Crystal; Space group; System; Functional; Remark; Result; measured
Cu₃Se₂; Cmm2; -2.4% (001) biaxial strain; PBEsol; -; N(E) within ~0.2 eV of E_F 0.790 states/eV per atom; -
γ-Nb₄N₃; -; P = 4 GPa; PBE; -; N(E) within ~0.2 eV of E_F 0.408 states/eV per atom; -
ZrSeTe; P6₃mc; -; PBE+D3(BJ); doubtful; N(E) within ~0.2 eV of E_F 0.225 states/eV per atom; -
RuCoNiSi₆; P3m1; -; r²SCAN; -; N(E) within ~0.2 eV of E_F 0.305 states/eV per atom; -
Al₄NAs₃; Pmm2; -; PBEsol; -; "N(E) within ~0.2 eV of E_F 0.046 states/eV per atom; isotropic shear modulus μ (Hill approximation) 45.13 GPa; Hill-averaged Young's modulus 115.0 GPa; Poisson's ratio (Voigt–Reuss–Hill average) 0.275; Vickers hardness (empirical model) 6.814 GPa; longitudinal wave velocity of the polycrystalline aggregate 6.187 km/s"; -
2H-NbSe₂; P6₃/mmc; -; rev-vdW-DF2; -; N(E) within ~0.2 eV of E_F 0.972 states/eV per atom; -
Ni₄GeSi₃; Amm2; +1.5% (001) biaxial strain; r²SCAN; -; "N(E) within ~0.2 eV of E_F 0.278 states/eV per atom; strain energy per atom 4.734 meV/atom; average in-plane stress (σ_xx + σ_yy)/2 (tensile > 0) 4.256 GPa"; -
InGe; P6₃/mmc; -; PBEsol; -; N(E) within ~0.2 eV of E_F 0.468 states/eV per atom; -
TiReS4; P-6m2; at 2 GPa; LDA; -; "N(E) within ~0.2 eV of E_F 0.766 states/eV per atom; largest atomic spin magnetic moment 0.000 Bohr magnetons"; -
HfTe2; P-3m1; -; LDA; -; "N(E) within ~0.2 eV of E_F 0.309 states/eV per atom; Fermi velocity averaged over the Fermi surface 5.598 10⁵ m/s"; -
niggliite (PtSn); -; uniaxial strain ∥ [11̄00]: +2%; SCAN; -; "N(E) within ~0.2 eV of E_F 0.338 states/eV per atom; Fermi velocity averaged over the Fermi surface 10.46 10⁵ m/s"; -
rock-salt TiN; Fm-3m; -; optB88-vdW; -; "N(E) within ~0.2 eV of E_F 0.429 states/eV per atom; Fermi velocity averaged over the Fermi surface 6.915 10⁵ m/s; isotropic shear modulus μ (Hill approximation) 190.6 GPa; Hill-averaged Young's modulus 467.1 GPa; second-order elastic constant C11 592.0 GPa; second-order elastic constant C12 128.8 GPa"; shear modulus 192 GPa (cubic), Young's modulus 450 GPa (298 K), C11 625 GPa (cubic), C12 165 GPa (cubic)
NbSnSe2Te2; P2/m; on the lattice of NbPtSe2Te2; rSCAN; -; N(E) within ~0.2 eV of E_F 0.389 states/eV per atom; -
fluorite-type ZrH₂; -; -; r²SCAN; -; "N(E) within ~0.2 eV of E_F 0.442 states/eV per atom; Fermi velocity averaged over the Fermi surface 2.655 10⁵ m/s"; -
Nb₄BPTe₂; P3̄m1; -1.5% (0001) biaxial strain; PBE; -; "N(E) within ~0.2 eV of E_F 0.589 states/eV per atom; strain energy per atom 4.152 meV/atom; average in-plane stress (σ_xx + σ_yy)/2 (tensile > 0) -2.237 GPa"; -
RuNi; R3̄m; +1.6% equibiaxial strain in (0001), other strain components zero; PBE; -; "N(E) within ~0.2 eV of E_F 1.467 states/eV per atom; Fermi velocity averaged over the Fermi surface 3.466 10⁵ m/s; strain energy per atom 11.41 meV/atom; average in-plane stress (σ_xx + σ_yy)/2 (tensile > 0) 9.169 GPa"; -
Cu₂AuSn; Fm3̄m; same cell size and shape as Cu₂CoSn; WC; -; "N(E) within ~0.2 eV of E_F 0.195 states/eV per atom; Fermi velocity averaged over the Fermi surface 13.18 10⁵ m/s"; -
ScZn₂; P6/mmm; P = 3 GPa; r²SCAN; -; "N(E) within ~0.2 eV of E_F 0.602 states/eV per atom; Fermi velocity averaged over the Fermi surface 5.223 10⁵ m/s"; -
B2 AlPd; Pm3̄m; uniaxial strain ∥ [110]: -1.6%; PBE; -; "N(E) within ~0.2 eV of E_F 0.325 states/eV per atom; strain energy per atom 1.291 meV/atom; uniaxial stress (tension positive) -2.006 GPa"; -
BaCr₂Bi₂O; P4/mmm; -; revPBE; -; "N(E) within ~0.2 eV of E_F 0.655 states/eV per atom; spin polarisation of the electronic states near the Fermi level 80.64 %; largest atomic spin magnetic moment 2.759 Bohr magnetons"; -
HfNbSi₄; F222; -; PBEsol; -; N(E) within ~0.2 eV of E_F 0.227 states/eV per atom; -
rock-salt CrN; -; -; rSCAN; not the ground state; "N(E) within ~0.2 eV of E_F 0.617 states/eV per atom; Fermi velocity averaged over the Fermi surface 2.370 10⁵ m/s; spin polarisation of the electronic states near the Fermi level 77.14 %; largest atomic spin magnetic moment 2.572 Bohr magnetons"; ordered moment 2.4 μB (for Cr, in the orthorhombic phase below the Néel point, by neutron diffraction)
L21 VMn₂Al; -; -; r²SCAN; doubtful; "N(E) within ~0.2 eV of E_F 0.392 states/eV per atom; Fermi velocity averaged over the Fermi surface 4.535 10⁵ m/s; spin polarisation of the electronic states near the Fermi level 19.85 %; largest atomic spin magnetic moment 3.239 Bohr magnetons"; ordered moment 1.5 μB (for Mn, give or take 0.3, by neutron diffraction)
NbW2; Fmmm; +2.4% biaxial strain in the (001) plane; PBE; -; "N(E) within ~0.2 eV of E_F 0.480 states/eV per atom; Fermi velocity averaged over the Fermi surface 7.299 10⁵ m/s; strain energy per atom 21.61 meV/atom; average in-plane stress (σ_xx + σ_yy)/2 (tensile > 0) 8.360 GPa"; -
Hf₂P₃I₃; Pm; +1.6% (001) biaxial strain; PBE; -; N(E) within ~0.2 eV of E_F 0.180 states/eV per atom; -
BaFe2PbO6; P4/mmm; -; PBEsol; -; "N(E) within ~0.2 eV of E_F 0.233 states/eV per atom; spin polarisation of the electronic states near the Fermi level -13.78 %; largest atomic spin magnetic moment 2.941 Bohr magnetons"; -
Ga4Sb3P; P-43m; -; r²SCAN+SOC; doubtful; N(E) within ~0.2 eV of E_F 0.012 states/eV per atom; -
fcc Ni; -; -; PBE; -; "N(E) within ~0.2 eV of E_F 1.696 states/eV per atom; Fermi velocity averaged over the Fermi surface 2.758 10⁵ m/s; spin polarisation of the electronic states near the Fermi level -79.48 %; isotropic shear modulus μ (Hill approximation) 93.12 GPa; Hill-averaged Young's modulus 241.3 GPa; second-order elastic constant C11 273.7 GPa"; shear modulus 78 GPa (approximate), Young's modulus 200 GPa (fcc), C11 250.8 GPa (10 MHz pulse-echo)
CuGaSeTe; P4/mmm; -; r²SCAN; -; "N(E) within ~0.2 eV of E_F 0.408 states/eV per atom; Fermi velocity averaged over the Fermi surface 7.368 10⁵ m/s"; -
TiBiSc₂O₆; R32; -; AM05; doubtful; N(E) within ~0.2 eV of E_F 0.400 states/eV per atom; -
CsAgF3; I4/mcm; -; vdW-DF-cx; -; N(E) within ~0.2 eV of E_F 0.277 states/eV per atom; -
MnFeCo3Ni3; R-3m; +1.6% biaxial strain in the (0001) plane; LDA; -; "N(E) within ~0.2 eV of E_F 1.325 states/eV per atom; spin polarisation of the electronic states near the Fermi level -7.74 %; largest atomic spin magnetic moment 2.624 Bohr magnetons"; -